Simulation summary

CuNbO3 in C2/m, +0.5% uniaxial strain along [001] / PET-MAD-S 1.6 (machine-learned potential) / volume per atom 13.7 Å³ per atom [experiment: unstrained CuNbO3 (C2/m): volume 13.54 Å³/atom (diffraction)]
CsIn4I5 in R-3m / r²SCAN / volume per atom 45.5 Å³ per atom
Bi2SnIn9 in P4/mmm / r²SCAN / volume per atom 27.8 Å³ per atom
WCs2Cl4I2 in I4/mmm / LDA / volume per atom 30.0 Å³ per atom